DFT results

When GaP0.6As0.4 (alloy, F-43m) is measured, the band gap is 2.1 eV (300 K). At the PBE0 level, ordered GaP<sub>0.6</sub>As<sub>0.4</sub> (I-4m2) shows a calculated band gap of 2.69 eV.
According to SOGGA, Pt<sub>5</sub>Re (Cmmm) has a volume per atom of 14.7 A^3/atom.